Calculated properties

tetragonal BeSe [#136] | r²SCAN | clamped-ion dielectric permittivity ε(∞): 5.34 | ionic contribution to the dielectric constant: 1.99 | refractive index n: 2.31 | n_max − n_min: 0.028 | normal-incidence reflectance below the band gap: 0.157 | electronic part of the polarisability (α_el): 5.08 Å³ per formula unit [measured: BeSe (F-43m): electronic permittivity = 6.1]
monoclinic BiScO4 [#13] | r2SCAN with spin–orbit coupling | 900 K conductivity-to-relaxation-time ratio (undoped): 0.00069 ×10¹⁸ per Ω m s
Bi2GeS4 [R-3m] | HSE06 with spin–orbit coupling | Seebeck coefficient at zero doping and 600 K with 1/τ(E) ∝ DOS(E): -565 μV/K | Seebeck coefficient at zero doping and 900 K with 1/τ(E) ∝ DOS(E): -379 μV/K
tetragonal Mg2Cd3TeS4 [#119] | r2SCAN+rVV10 | rms vibrational amplitude of magnesium in the c direction at 298 K: 0.126 angstrom | root-mean-square displacement of magnesium perpendicular to the c axis at 298 K: 0.116 angstrom | rms vibrational amplitude of cadmium in the c direction at 298 K: 0.139 angstrom | root-mean-square displacement of cadmium perpendicular to the c axis at 298 K: 0.137 angstrom | rms vibrational amplitude of tellurium in the c direction at 298 K: 0.123 angstrom | root-mean-square displacement of tellurium perpendicular to the c axis at 298 K: 0.135 angstrom